Simulation summary

When unstrained InSe (gamma (layered), R3m) is measured, the highest zone-centre phonon is 227 cm⁻¹ (Raman). Within PET-MAD-S 1.6+D3(BJ) (machine-learned potential), InSe in C2/m, no. 12 (+1.5% biaxial strain in the (100) plane) (remark: doubtful: it relaxed to a cell whose proportions differ from the given one's by over 8%; without LO-TO splitting) is found to have a highest phonon wavenumber at q = 0 (without LO–TO splitting) of 227 1/cm. Within DFT-PBEsol, K2Li3I5 in C2/m, no. 12 (+3.6% shear strain between [001] and [010]) (remark: without LO-TO splitting) is found to have a highest phonon wavenumber at q = 0 (without LO–TO splitting) of 317 1/cm. Al6GaP3As4 in R3m, no. 160 was studied in DFT-PBEsol (remark: without LO-TO splitting), where its highest phonon wavenumber at q = 0 (without LO–TO splitting) equals 450 1/cm. Within DFT (LDA), half-Heusler MgPtSb (remark: without LO-TO splitting) is found to have a highest phonon wavenumber at q = 0 (without LO–TO splitting) of 230 1/cm. Within DFT (LDA), MgLaYAl in F-43m, no. 216 (remark: without LO-TO splitting) is found to have a highest phonon wavenumber at q = 0 (without LO–TO splitting) of 224 1/cm. LiTaN2 in I-42d, no. 122 (on the lattice of LiVN2) was studied in DFT-PBEsol (remark: without LO-TO splitting), where its highest phonon wavenumber at q = 0 (without LO–TO splitting) equals 933 1/cm. Within MACE-MPA-0+D3(BJ) (machine-learned potential), CdHgZn5Se7 in R3m, no. 160 (remark: without LO-TO splitting) is found to have a highest phonon wavenumber at q = 0 (without LO–TO splitting) of 233 1/cm. Within DFT-PBEsol, AgInSSe in I2_12_12_1, no. 24 (remark: without LO-TO splitting) is found to have a highest phonon wavenumber at q = 0 (without LO–TO splitting) of 300 1/cm. In2Al3P4As in R3m, no. 160 (on the lattice of In2Ga3P4As) was studied in PET-OMat-S (machine-learned potential) (remark: without LO-TO splitting), where its highest phonon wavenumber at q = 0 (without LO–TO splitting) equals 428 1/cm. CaLaS2F in P4/nmm, no. 129 was studied in PET-MAD-S 1.6 (machine-learned potential) (remark: without LO-TO splitting), where its highest phonon wavenumber at q = 0 (without LO–TO splitting) equals 400 1/cm. Measurements on unstrained CsAuF6 (R-3) find a highest zone-centre phonon of 640 cm⁻¹ (powder, infrared absorption). CsAuF6 in R-3 (-1% biaxial strain in the (10-10) plane) was studied in DFT-r2SCAN (remark: without LO-TO splitting), where its highest phonon wavenumber at q = 0 (without LO–TO splitting) equals 623 1/cm. Within SevenNet-0 (machine-learned potential), Sr3In2O5Se in P4/mmm, no. 123 (on the lattice of Ba3In2O5Se) (remark: without LO-TO splitting) is found to have a highest phonon wavenumber at q = 0 (without LO–TO splitting) of 598 1/cm.